DFT results

Task: estimate the WC result for Au2ZnIn3 (Pn-3m).
Answer: calculated band-gap energy 0.0 eV

Task: estimate the mBJ result for pyrite-type lead(IV) oxide (Pa-3, no. 205).
Answer: calculated band-gap energy 0.0 eV
In experiments on PbO2 (β, P42/mnm), the optical gap is 1.7 eV.

Task: estimate the HSE06 result for Pd6Cu (C2/m, no. 12).
Answer: calculated band-gap energy 0.0 eV

Q: What does TASK give for C5H5FBrN (P21/m) (at 6 GPa)?
A: The calculated band-gap energy is 2.8 eV.

Task: estimate the rev-vdW-DF2 result for Ti2AsPSe8 (C2/m) (-1.2% biaxial strain in the (001) plane).
Answer: calculated band-gap energy 0.0 eV

Task: estimate the WC result for zinc fluorotitanate (Fm-3m, no. 225) (12 GPa).
Answer: calculated band-gap energy 4.3 eV

Task: estimate the PBEsol result for NbCu3 (I4/mmm, no. 139).
Answer: calculated band-gap energy 0.0 eV

Q: What does rev-vdW-DF2 give for SnTe (Pnma) (remark: doubtful: the gap is so narrow that the bands may be crossed or inverted)?
A: The calculated band-gap energy is 0.0 eV.
In the lab, SnTe (NaCl type, Fm-3m) shows a band gap of 0.18 eV (300 K).

Task: estimate the rev-vdW-DF2 result for antimony(III) fluoride (Ama2, no. 40).
Answer: calculated band-gap energy 4.5 eV
Experimentally, it has an optical gap of 4.3 eV (UV-vis-NIR absorption edge).

Task: estimate the HSE06 result for C6H12N2S4Sn (C2/c, no. 15).
Answer: calculated band-gap energy 3.7 eV

Q: What does HISS give for MnBGe (P21/m, no. 11) (remark: doubtful)?
A: The calculated band-gap energy is 1.0 eV.

Q: What does HSE06+D3(BJ) give for ZrHf2Se6 (P-31m, no. 162)?
A: The calculated band-gap energy is 1.1 eV.

Task: estimate the r2SCAN+D3(BJ) result for C14H8S6 (P21/c).
Answer: calculated band-gap energy 1.2 eV

Task: estimate the r²SCAN result for Ba2ZnSeO6 (R-3m).
Answer: calculated band-gap energy 1.6 eV

Q: What does PBEsol give for In3Ga4P3Sb4 (R3m, no. 160) (2 GPa)?
A: The calculated band-gap energy is 0.0 eV.

Task: estimate the r2SCAN+D3(BJ) result for WMoAs2Br2 (P3m1, no. 156) ((0001) biaxial strain, ε = +1%).
Answer: calculated band-gap energy 0.6 eV